SnGeSi2C2 (space group #25), (2+2) SL; LAK (remark: doubtful: it includes the strain energy of another functional's geometry); formation energy 0.58 eV per atom
LiPd2 (space group Fd-3m); r2SCAN; volume 16.5 Å³ per atom
Ni3Sb (space group #221); PBEsol; density of states within about 0.4 eV of the Fermi level 0.770 states/eV per atom
Po3Bi2, 2D form, bilayer, 180° twist, Po above subsurface Po; HSE06+D3; electron affinity 4.44 eV
SrPt3C (space group #99); revTPSS (remark: doubtful: it includes the strain energy of another functional's geometry); formation energy -0.14 eV per atom
hcp Ta (space group P63/mmc); vdW-DF3-opt1; volume 18.2 Å³ per atom [experimental value: Ta (P-421m): volume 18.34 Å³/atom (diffraction)]
NbWS4 (space group R-3m), 2 + 2 superlattice; rev-vdW-DF2; density of states within about 0.4 eV of the Fermi level 0.463 states/eV per atom
NaCuMnTeSe (space group #156), (2+2) SL; r2SCAN; largest spin moment on one atom 4.346 μB